YInSi2O7 in C2 | PBE (remark: without LO-TO splitting) | top optical phonon 1050 cm⁻¹
high-temperature clinoenstatite (MgO$_3$Si), +1% [100] uniaxial strain, lateral dimensions fixed | PBE (remark: without LO-TO splitting) | top optical phonon 1026 cm⁻¹ [experiment: unstrained MgO3Si (R-3): highest zone-centre phonon = 802 cm⁻¹ (powder, 293 K, Raman spectroscopy)]